Computed values

compound  symmetry  case  measured  functional  remark  result
In₂GaP₂As  P3m1, trigonal  +2% biaxial strain in the (10-10) plane  -  PET-OMAD-S (machine-learned potential)  -  volume 25 Å³ per atom
HfGe₂TaO₈  C222, orthorhombic  -  -  MACE-MPA-0 (machine-learned potential)  -  volume 13 Å³ per atom
Li₃Ni₃AgO₈  R3̄m, rhombohedral  -  -  DFT (PBEsol)  -  density of states within about 0.4 eV of the Fermi level 0.508 states/eV per atom; spin polarisation near the Fermi level 47.06 %; largest spin moment on one atom 0.576 μB
AuCuIn₂Sn₄  P3̄m1, trigonal  -2.4% biaxial strain in the (10-10) plane  -  r2SCAN meta-GGA  -  volume 24 Å³ per atom
MgCdSSe  P3m1, trigonal  +1.2% biaxial strain in the (10-10) plane  -  DFT (PBE)  without LO-TO splitting  highest zone-center phonon frequency 289 cm⁻¹
SrPbPBr  Pmm2, orthorhombic  -  -  AM05  -  volume 42 Å³ per atom
Sc2O2Se  I4/mmm  -  -  DFT (PBE)  -  volume 15 Å³ per atom
GaAl3N4  Pm  +1.2% shear strain between [100] and [010]  Al0.75Ga0.25N (alloy, wurtzite, P63mc): band gap = 5.25 eV (film, 300 K, deep-UV photoluminescence)  HSE06+D3(BJ)-ATM  -  theoretical smallest direct gap 4.893 eV
brookite TiO2  Pbca  +1.8% shear strain between [010] and [001]  -  DFT-LDA  -  energy relative to the unstrained cell 1.062 meV/atom; shear stress 1.813 GPa
WMoS₂Se₂  -  2D sheet, +1.6% uniaxial strain along a shortest lattice vector  -  GFN1-xTB (tight binding)  -  theoretical band gap 1.6 eV
LaBN2  P-1  -3% biaxial strain in the (010) plane  -  MACE-MPA-0 (machine-learned potential)  -  energy relative to the unstrained cell 17.60 meV/atom; mean in-plane stress, positive in tension -7.403 GPa
CdBe₂N₂  P3̄m1, trigonal  -  -  rSCAN  -  hole mass (harmonic mean over directions) 0.640 m_e
GeSi₃  Pmc2₁, orthorhombic  +2.25% shear strain between [001] and [100]  -  GFN1-xTB (tight binding)  -  energy relative to the unstrained cell 1.156 meV/atom; shear stress 0.718 GPa
AlInO₃  R3c, rhombohedral  -  -  DFT (PBE)  -  mean electron effective mass 0.27 electron masses
LiAg₇  Fm3̄m, cubic  +4.5% shear strain between [001] and [110]  -  GFN1-xTB (tight binding)  -  energy relative to the unstrained cell 2.835 meV/atom; shear stress 1.228 GPa
In₃GaSe₂S₂  P3m1, trigonal  +4.5% biaxial strain in the (0001) plane, other dimensions held  -  HSE06@PBE  doubtful: the step to a band edge, which was taken from another method's bands, may not hold here  theoretical band gap 0.0 eV
wurtzite CuCl  P63mc  -2% uniaxial strain along [11-20]  -  SevenNet-l3i5+D3(BJ) (machine-learned potential)  -  energy relative to the unstrained cell 0.495 meV/atom; uniaxial stress, positive in tension -0.414 GPa
PtNiGeSi  Pm, monoclinic  -  -  RPBE  -  theoretical band gap 0.0 eV
ScFe₄AlN₂  P6̄m2, hexagonal  -  -  MACE-MPA-0 (machine-learned potential)  not the ground state  lowest optical phonon at the zone centre (negative if imaginary) 36.09 cm⁻¹
CuBiPCl  P3m1, trigonal  -  -  DFT-LDA  -  mean electron effective mass 0.39 electron masses
In3GaSe4  P3m1  +2% biaxial strain in the (0001) plane, other dimensions held  -  r2SCAN+D4  -  hole mass (harmonic mean over directions) 0.161 m_e
RuIr₂Co  C2/m, monoclinic  +0.8% biaxial strain in the (001) plane  -  MACE-MPA-0 (machine-learned potential)  -  energy relative to the unstrained cell 3.282 meV/atom; mean in-plane stress, positive in tension 4.757 GPa
WC-type niobium(III) nitride  -  at 10 GPa  NbN (P-6m2) at ambient pressure: volume = 10.44 Å³/atom (diffraction)  r2SCAN meta-GGA  -  volume 11 Å³ per atom
Cs₂PdF₆  Fm3̄m, cubic  -1% uniaxial strain along [111]  -  DFT (PBEsol)  -  energy relative to the unstrained cell 0.239 meV/atom; uniaxial stress, positive in tension -0.199 GPa